DFT results

In3GaTeSe3 (R3m), uniaxial [11-20] strain of -0.8% by r²SCAN+D3(BJ) -> V/N 29.6 Å³ per atom
KAg2PCl6 (R3), +3% biaxial strain in the (0001) plane by r2SCAN -> V/N 28.3 Å³ per atom
Ti2CuAl (Pmmm) by PBEsol -> V/N 14.7 Å³ per atom
C12H11Cl3CoN6 (P-1), P = 0.5 GPa by r²SCAN+D3(BJ) -> V/N 11.3 Å³ per atom; vs measured: C12H11Cl3CoN6 (P-1) at ambient pressure: volume 11.87 Å³/atom (100 K, diffraction)
In3AlN3As (Pm), +2.4% isotropic strain within the (100) plane by LDA -> V/N 17.0 Å³ per atom
rosiaite (lead metaantimonate), -1.5% isotropic strain within the (0001) plane by PBEsol -> V/N 14.5 Å³ per atom; vs measured: unstrained PbSb2O6 (P-31m): volume 14.49 Å³/atom (diffraction)
α-ThSi2-type lanthanum disilicide (I41/amd) by LDA -> V/N 20.6 Å³ per atom
Lu2Mo2C3 (C2/m), -1.5% biaxial strain in the (001) plane by PET-OMat-S (machine-learned potential) -> V/N 13.9 Å³ per atom
Pb7Se3Te4 (R-3m), R-3m order with 14% unlike pairs by PBEsol -> V/N 31.2 Å³ per atom
LiAlPb2O6 (P-31m) by PBEsol -> V/N 11.4 Å³ per atom
hexagonal dilithium peroxide, -1.5% isotropic strain within the (10-10) plane by ωB97X -> V/N 8.0 Å³ per atom; vs measured: unstrained LiO (P63/mmc): volume 8.47 Å³/atom (diffraction)
WPd6Ga (P4/mmm), -2% isotropic strain within the (100) plane by PBEsol -> V/N 14.2 Å³ per atom
GaAlBAs2P (P21) by PBEsol (remark: doubtful: it relaxed to a cell whose proportions differ from the given one's by over 8%) -> V/N 18.6 Å³ per atom
Sc4ZrHg (P4/mmm) by r2SCAN -> V/N 23.5 Å³ per atom
RuBi2 (Pnnm) by LDA -> V/N 23.1 Å³ per atom
Cd3BeSe4 (R3m) by PBEsol -> V/N 25.2 Å³ per atom
In6AlAsP2Sb4 (Cm) by PBEsol -> V/N 29.9 Å³ per atom
YNiPb (P63/mmc) by PBEsol -> V/N 20.6 Å³ per atom
Cd4SnSe2Te3 (R-3m) by r2SCAN -> V/N 26.9 Å³ per atom
Ta3Mo4 (R3m) by PBEsol -> V/N 16.2 Å³ per atom
Rh3PtAl4 (R-3m) by TM -> V/N 13.4 Å³ per atom
Au4Ga3P3 (P3m1) by AM05 -> V/N 18.6 Å³ per atom
Pb2CaB2Se6 (C2/m) by PBEsol -> V/N 25.4 Å³ per atom
BeHgZn2Te4 (R3m) by PET-OMAD-S (machine-learned potential) -> V/N 28.0 Å³ per atom